Task: estimate the r2SCAN+rVV10 result for Cs4SbP3 [Pmmm].
Answer: net spin moment 0.0 μB/atom

Q: What does at 1064 nm, r2SCAN carried to HSE06's gap by Miller's rule give for KTiO(BO3) [P3] (wavelength: 1064)?
A: The largest effective NLO coefficient among phase-matching directions at 1064 nm is 5.69 pm/V, the d_eff²/n³ for phase-matched SHG at 1064 nm is 5.75 pm²/V², the powder SHG coefficient at 1064 nm is 8.79 pm/V and the maximum second-order NLO coefficient d with the second harmonic co-polarized with the 1064 nm pump is 15.49 pm/V.

Q: What does HSE06 hybrid DFT give for cubic barium fluoride [Fm-3m]?
A: The calculated smallest direct gap is 8.87 eV.
Experiment gives it a smallest direct gap of 11.0 eV (far-UV reflectance).

Task: estimate the r2SCAN meta-GGA result for Sr<sub>6</sub>HgRe<sub>12</sub>O<sub>48</sub> [P-3].
Answer: calculated bandgap energy 3.5 eV